DFT results

SrNi₂P₂O₈ in R-3, no. 148
functional: r2SCAN+U
volume: 11.2 Å³/atom
experiment: SrNi2P2O8 (P-1): volume = 11.50 Å³/atom (diffraction)

Ir₃Ba₄O₁₀ in Cmce, no. 64
functional: r²SCAN
volume: 14.9 Å³/atom
experiment: volume = 14.98 Å³/atom (diffraction)